Q: What does DFT (PBE) give for a surface of H3C–Si–O–Si(NH)–SH dimers?
A: The ΔE(strain + steric) is 1.12 eV per dimer.

Task: estimate the DFT (r2SCAN) result for KPbBiF6 (P-6).
Answer: E_form -2.71 eV per atom

Q: What does VASP (PBE+U) give for Ba–O in GaN?
A: The Et − Ev is 0.7840 eV, the photoluminescence (PL) transition energy is 2.05 eV and the Cn,rad is 1.10 10⁻¹³ cm³/s.

Q: What does DFT (r2SCAN) give for Gd2Ir6C (Fm-3m)?
A: The density ρ is 17.75 g/cm^3, the energy above the convex hull of competing phases is 104 meV per atom, the cohesive energy Ec is 6.94 eV per atom and the density of states at the Fermi level is 0.39 per eV per atom.

Task: estimate the DFT (r2SCAN) result for Hf2Pb2B (P-3m1).
Answer: E_form -0.26 eV per atom

Q: What does DFT (r2SCAN) give for CaTiF6 (R-3)?
A: The E_form is -3.91 eV per atom.

Experiment gives SnGeS3 (P21/c) a band gap of 2.23 eV.
Q: What does hybrid DFT (HSE06) give for SnGeS3 (P21/c)?
A: The theoretical band-gap energy is 2.17 eV.

Q: What does DFT (r2SCAN) give for the (110) surface of NiS2 (Pnnm) (remark: may be polar)?
A: The γ_surf is 0.80 J m-2.

Q: What does DFT (PBE) give for the (101) surface of Pt2B2N (I4/mmm)?
A: The work function Φ is 5.21 eV.

Task: estimate the r2SCAN+rVV10 result for the (001) surface of ZnAl2Se2S2 (P-4m2).
Answer: VBM depth below vacuum 6.75 eV

Q: What does DFT (r2SCAN) give for the (101) CaLa2PtGe2 surface (Pnma)?
A: The work function Φ is 2.54 eV.

Q: What does DFT (r2SCAN) give for Ru5Ir3B4 (P-6m2)?
A: The net magnetization is 0.00 μB/atom.

Q: What does r2SCAN+rVV10 give for Ca2LaSiN (P4/mmm)?
A: The E_form is -1.00 eV per atom.

Task: estimate the DFT (r2SCAN) result for NdNi2Sb2 (P4/nmm).
Answer: average volume per atom 19.8 Å³ per atom

Q: What does DFT (r2SCAN) give for the (110) Ca6AlSbO2 surface (Fm-3m)?
A: The work function Φ is 2.00 eV.

Task: estimate the r2SCAN+rVV10, against HSE06's band edges result for a hydrogen interstitial in KSmSe2 (R-3m) (remark: 4f levels left out).
Answer: deepest defect energy level (above the VBM or below the CBM, whichever is closer) 1.12 eV, donor ionization energy 1.12 eV and Hi acceptor level above the VBM 1.50 eV

Task: estimate the PET-MAD, on a structure that it relaxed and DFT didn't result for the (001) LaCo2Ge2 surface (I4/mmm).
Answer: MLIP adsorption energy E_ads of O at the MLIP-relaxed geometry -0.63 eV, adsorption energy E_ads of OH (structure optimized and energy computed with a machine-learning interatomic potential) -1.16 eV and MLP-predicted Ead of O minus that of OH on the MLP-relaxed structure 0.54 eV

Task: estimate the DFT (r2SCAN) result for Zr5SiSb3 (P63/mcm) (NM calculation).
Answer: average volume per atom 21.0 Å³ per atom

Task: estimate the DFT (PBE) result for the (010) MoAlB MAB phase surface (Cmcm).
Answer: work function Φ 3.27 eV

Q: What does HSE (33% exact exchange) defect energies in mass action give for Zn-doped GaAs (10^18.93 cm⁻³) grown at 750 °C with an anion share of 0.5?
A: The common logarithm of the number of holes per cubic centimeter is 18.93, the log₁₀(compensating charge density/cm⁻³) is 13.47 and the chemical-potential supersaturation is -0.381 eV.

Task: estimate the r2SCAN+rVV10 result for Hf2Cd (I4/mmm) (NM calculation).
Answer: average volume per atom 21.4 Å³ per atom

Task: estimate the G0W0 from r2SCAN result for NbOCl2F (Cmc21).
Answer: theoretical Eg^QP (G₀W₀) 3.75 eV

Q: What does our DFT code (PBEsol) give for Si: the Si(001) surface with 2 B, 1 P and 2 H added, and 2 Si removed, structure cbb449?
A: The energy relative to the starting structure is 0.45 eV.

Q: What does hybrid DFT (HSE06) give for HgTaF7 (Cmcm)?
A: The theoretical Eg^dir is 5.55 eV.

Task: estimate the RPBE harmonic vibrations result for Pt3Sn/Ru/Pt(111) (ε = −1.2%, T = 100 °C).
Answer: C–O stretching wavenumber of CO adsorbed at a top site 2056 cm-1

Q: What does DFT (r2SCAN) give for Zr3Nb2GaSi3 (P63/mcm)?
A: The theoretical band-gap energy is 0.00 eV.

Q: What does DFT (PBEsol) give for Si3Ge on Si under a strain of +1%?
A: The absolute barrier strain is 0.108 %.

Task: estimate the DFT (r2SCAN) result for Na4CaMoO6 (Fddd).
Answer: net magnetization 0.00 μB/atom

Experimentally, Ce2O3 (P-3m1) has a formation enthalpy of -435 kcal/mol (298 K, combustion calorimetry).
Q: What does DFT (r2SCAN) give for Ce2O3 (P-3m1)?
A: The E_form is -3.63 eV per atom.

Task: estimate the r2SCAN+rVV10 result for TiAuSn (F-43m).
Answer: average volume per atom 21.0 Å³ per atom

Task: estimate the r2SCAN+rVV10 result for the (311) surface of YO (Fm-3m).
Answer: work function Φ 2.92 eV

Task: estimate the VASP (mBJ) result for a doped Ga3InAsP3 layer (d = 0.92 µm, N = 1·10¹⁵ cm⁻³) (remark: an upper limit).
Answer: log10 of the tunneling current at the breakdown voltage -20 A/cm²